TiAg3 in I4/mmm | PBEsol | mean atomic volume 16.5 A^3/atom
triclinic C10H16N2O8Pd in P1, No. 1, external pressure of 1.5 GPa | rVV10 | theoretical electronic band gap 2.54 eV
trigonal Al5 As5 In1 N1 in P3m1, No. 156 | PBEsol | mean atomic volume 21.6 A^3/atom
hexagonal Ga1 La1 Pd2 in P6_3/mmc, No. 194 | r2SCAN | mean density of states in a window of roughly ±0.2 eV centred on E_F 0.503 states/eV per atom
triclinic C8H10ClNO in P-1, No. 2 | rVV10 | lowest zone-center optical phonon frequency (negative if imaginary) 63.43 cm⁻¹
monoclinic Cu1 Pt1 in C2, No. 5, ε_biax = -3.6% in the (100) plane | EAM (force field) | mean atomic volume 12.3 A^3/atom
hexagonal N in P6_3/mmc, No. 194, ε_biax = -2% in the (0001) plane | DD-r2SCANH | theoretical electronic band gap 14.35 eV [experiment: N2 (Pa-3): optical gap 8.5 eV (film, 6 K, VUV absorption)]
trigonal Ge1 Hf1 O8 Si2 in P3, No. 143 | r2SCAN | CBM effective mass 0.61 m₀
L10 FePt in P4/mmm | WC | magnetic moment 1.60 μ_B/atom [experiment: net moment 1.7 μB/atom]
tetragonal Mn1 Pd9 Ta2 in I4/mmm, No. 139 | r2SCAN (remark: not the ground state) | mean atomic volume 15.1 A^3/atom
W3TaB4 in Amm2, +3% biaxial strain in the (100) plane | PET-MAD-S 1.6 (machine-learned potential) | mean atomic volume 10.9 A^3/atom
monoclinic Bi1 Ca2 O6 Ta1 in C2/m, No. 12 | MACE-MPA-0+D3(BJ) (machine-learned potential) | lowest zone-center optical phonon frequency (negative if imaginary) -56.61 cm⁻¹
BaTaNO2 in P4/mmm | SevenNet-l3i5 (machine-learned potential) | mean atomic volume 14.2 A^3/atom
orthorhombic Cs1 Na1 Pd1 Se2 in Imm2, No. 44 | HSE06 | CBM effective mass 0.58 m₀
cubic Co1 Ni7 in Fm-3m, No. 225 | HSE06 | magnetic moment 0.94 μ_B/atom
MnP-type PdGe in Pnma, at 2.5 GPa | PBEsol | mean atomic volume 15.6 A^3/atom [experiment: PdGe (Pnma) at ambient pressure: volume 15.75 Å³/atom (diffraction)]
monoclinic Mn1 Ni1 Si2 Sr1 in C2, No. 5 | PBEsol+DMFT | largest long-lived d-shell local moment in the paramagnetic state 1.553 μ_B | maximum equal-time d-shell moment 2.442 μ_B | m*/m_band 2.432
POF in P41212 | HSEsol | theoretical electronic band gap 3.68 eV
tetragonal As4 Ca1 Co4 La1 in P4/mmm, No. 123 | PBEsol+SOC | magnetic moment 0.30 μ_B/atom
Sr2SiGeH12 in R-3m | SOGGA | mean atomic volume 9.6 A^3/atom
rhombohedral Pb3 Te4 Zn1 in R-3m, No. 166, at the lattice parameters of Pb3CdTe4 | HSE12 | theoretical smallest direct gap 1.148 eV
Pd4Si in P4/nmm | HSE06 (remark: doubtful: it includes the strain energy of another functional's geometry) | E_f -0.58 eV atom⁻¹
Mg3ZnSTe3 in R3m | LDA | CBM effective mass 0.14 m₀
monoclinic S3 Se5 Ti3 Zr1 in Cm, No. 8 | HSE06+D3(BJ) (remark: doubtful) | theoretical electronic band gap 0.38 eV